Formula & Symmetry & System & Method & Result & observed \\
\hline
ordered Sc$_{0.25}$Al$_{0.75}$N & No. 221 & - & DFT-PBEsol & polycrystalline shear modulus in the Voigt-Reuss-Hill approximation 194.6 GPa; aggregate Young's modulus Y (VRH) 460.1 GPa; maximum phonon frequency at Γ (simulation cell) 699.5 cm-1; energy of mixing ΔE$_{mix}$ (reference states: ScN and AlN, both in space group Fm$\bar{3}$m) 157.6 meV/atom; ν$_H$ 0.182; longitudinal sound speed in the polycrystalline material 11.03 km s⁻¹ & - \\
InN & - & (0001) biaxial strain, ε = -1.6% & DFT-PBEsol & polycrystalline shear modulus in the Voigt-Reuss-Hill approximation 52.91 GPa; aggregate Young's modulus Y (VRH) 141.8 GPa; c$_{11}$ 224.2 GPa; c$_{12}$ 119.6 GPa; c$_{13}$ 97.57 GPa; c$_{33}$ 252.2 GPa & InN (P63mc): C11 = 225 GPa (film, grazing-incidence inelastic x-ray scattering), C13 = 108 GPa (film, grazing-incidence inelastic x-ray scattering), C33 = 265 GPa (film, grazing-incidence inelastic x-ray scattering); unstrained InN (wurtzite, P63mc): C12 = 104 GPa (300 K) \\
TiTa2Ru3 & P4/mmm & - & MACE-MPA-0 (machine-learned potential) & polycrystalline shear modulus in the Voigt-Reuss-Hill approximation 65.74 GPa; aggregate Young's modulus Y (VRH) 179.4 GPa; c$_{11}$ 362.6 GPa; c$_{12}$ 162.4 GPa; c$_{13}$ 172.7 GPa; c$_{33}$ 265.6 GPa & - \\
ordered Hg$_{0.5}$Zn$_{0.5}$S & No. 186 & - & PET-OMat-S (machine-learned potential) & polycrystalline shear modulus in the Voigt-Reuss-Hill approximation 22.68 GPa; aggregate Young's modulus Y (VRH) 60.09 GPa; c$_{11}$ 83.48 GPa; c$_{12}$ 43.02 GPa; c$_{13}$ 38.61 GPa; c$_{33}$ 108.6 GPa & - \\